How well do first-principles methods describe Cs6K3GaSb4 (P63/mmc)?

Volume
- calculated, r2SCAN+rVV10: 42.3 Å³/atom
- experiment: 42.82 Å³/atom (diffraction)

Density
- calculated, r2SCAN+rVV10: 4.13 g/cm³
- experiment: 4.075 g/cm³ (hexagonal, calculated from X-ray cell)